First-principles data

## 24R-SiC, (11-20) face
r²SCAN results
surface energy per unit area: 3.12 J m-2
observed: SiC (phase not stated): mean surface energy = 2.8 J/m² (ceramic)

## YbNiSi2 (Cmcm), (100) surface, no spin
r²SCAN results
surface energy per unit area: 1.56 J m-2

## Al2 Sb4 Sn1 Zn1 (I-42m)
r²SCAN results
shear modulus G: 30 GPa
elastic modulus (E): 75 GPa

## V2O3 (C2/c)
r2SCAN+U results
calculated smallest direct band-gap energy E_g,dir: 0.87 eV
observed: band gap = 0.6 eV (at an unstated temperature)

## beta-Ca3Al2N4
HSE06 results
calculated smallest direct band-gap energy E_g,dir: 3.76 eV
D_calc: 3.21 g/cm^3
decomposition energy (negative if stable): 5 meV atom⁻¹
observed: Ca3Al2N4 (monoclinic, second polymorph): density = 3.166 g/cm³ (single crystal, calculated from X-ray cell)

## Ca1 Mg1 Na1 Sb1 Se1 (P3m1)
r²SCAN results
atomic volume: 27.0 A^3/atom

## Ba4 Bi3 Hg1 O12 (P4/m)
r2SCAN+rVV10 results
D_calc: 8.19 g/cm^3
decomposition energy (negative if stable): -28 meV atom⁻¹
cohesive energy (E_coh): 4.52 eV per atom

## Cu3 Sb1 Sn2 (P6_3/mmc)
r2SCAN+rVV10 results
atomic volume: 18.6 A^3/atom

## Be2 O3 Zn1 (I-4m2)
DD-RSH-CAM with spin-orbit coupling results
calculated minimum direct energy gap less the fundamental gap with the dielectric-dependent range-separated hybrid DD-RSH-CAM: 0.00 eV

## Ge4 La3 N11 Ti2 (P4bm)
r²SCAN results
ΔE_f: -1.00 eV per atom

## Ba1 N4 (I4/mmm)
PBEsol results
bulk modulus B: 39 GPa

## ordered Mg0.5Zn0.5Se2 (P2_1/c), (010) face
r2SCAN+rVV10 results
E_vac − E_VBM: 5.41 eV

## Cs5RbIn2Bi2As2 (C2/m), temperature: 300
Boltzmann equation in PET-MAD, on a structure that the potential relaxed and DFT didn't results
ratio of coherences' conductivity κ_C to total lattice thermal conductivity at 300 K (Boltzmann equation, machine-learned force field): 39.55 %
4ph share of the total scattering rate of heat-carrying phonons at 300 K (phonon BTE with an ML potential): 26.1 %
phonon MFP at 50% of cumulative κ_L at 300 K from the Boltzmann transport equation with an MLIP: 3.5 nm
lattice contribution to the a-axis thermal conductivity at 300 K (MLFF + BTE): 0.17 W/(m·K)
MLIP-based phonon thermal conductivity in the b direction at 300 K from Boltzmann transport theory: 0.33 W/(m·K)
phonon thermal conductivity along the c axis at 300 K from the BTE with an ML potential: 0.22 W/(m·K)

## Mg2 O4 Pd1 (Cmmm)
r2SCAN+rVV10 results
D_calc: 4.87 g/cm^3
decomposition energy (negative if stable): -11 meV atom⁻¹
cohesive energy (E_coh): 4.77 eV per atom

## Co2 Fe1 Mn1 (Fm-3m)
r²SCAN results
bulk modulus B: 203 GPa

## Pd2 Pt1 Se1 Te2 (P4_2/mbc), temperature: 300
Boltzmann equation in PET-MAD, on a structure that the potential relaxed and DFT didn't results
mean phonon thermal conductivity κ_ph at 300 K from the Peierls-Boltzmann equation with a learned interatomic potential: 4.92 W/(m·K)
largest principal value of the lattice thermal conductivity tensor at 300 K (machine learning interatomic potential, phonon BTE): 5.04 W/(m·K)
lattice thermal conductivity along the least conductive direction at 300 K (BTE, machine-learned potential): 4.68 W/(m·K)
ratio of maximum to minimum directional lattice thermal conductivity at 300 K from the Boltzmann transport equation with a machine learning interatomic potential: 1.08
average isotopically pure lattice thermal conductivity at 300 K (BTE, machine-learning potential): 5.01 W/(m·K)
mean ratio of phonon linewidth to phonon frequency at 300 K from the Boltzmann equation with MLIP force constants: 0.56 %

## Ba3 O5 Si1 (Pa-3)
r2SCAN0 results
calculated smallest direct band-gap energy E_g,dir: 5.66 eV
calculated E_gap with SO coupling: 5.61 eV
D_calc: 5.57 g/cm^3
decomposition energy (negative if stable): 63 meV atom⁻¹

## Ge1 Te4 Y1 (P4/nmm)
r²SCAN results
transport spin polarization (negative if minority spins dominate): 0.00 %
smallest principal plasma frequency: 0.38 eV
maximum directional plasma frequency ω_p,max: 5.84 eV
bulk resistivity times mean free path, ρ_0λ: 29.5 10⁻¹⁶ Ω m²
ρ × λ (best axis): 19.8 10⁻¹⁶ Ω m²
root-mean-square Fermi speed ⟨v_F²⟩^(1/2): 12.14 10⁵ m/s

## F6 Hg1 K1 Zn1 (F-43m)
r2SCAN, from the Fermi surface results
⟨ω_p⟩: 2.80 eV

## Bi1 Mg1 Na1 (Pbca), (001) face
r²SCAN results
surface energy per unit area: 0.36 J m-2

## Lu4Zr3O12 (P-1)
r²SCAN results
ΔE_f: -3.82 eV per atom

## Cs4BaP (P4/nmm), (001) surface
r²SCAN results
surface energy per unit area: 0.06 J m-2

## As4 Ba1 Cu2 (I4/mmm)
r2SCAN+rVV10 results
maximum zone-center phonon frequency without the nonanalytic correction: 269 1/cm
min. optical phonon freq.: 48 1/cm
Ba vibrational wavenumber (in phase with its own images): 54 1/cm

## MgSe2O5 (Pbcn)
the Bethe-Salpeter equation (on r2SCAN's bands) results
S_1 exciton binding energy (BSE): 0.842 eV
splitting between the lowest singlet and the lowest bright exciton: 101 meV
splitting between the lowest singlet and the first non-dark singlet: 101 meV
first bright exciton's total oscillator strength: 1.26 per nm³
lowest bright exciton oscillator strength for optimally polarised light: 3.8 per nm³
exciton singlet–triplet splitting: 369.1 meV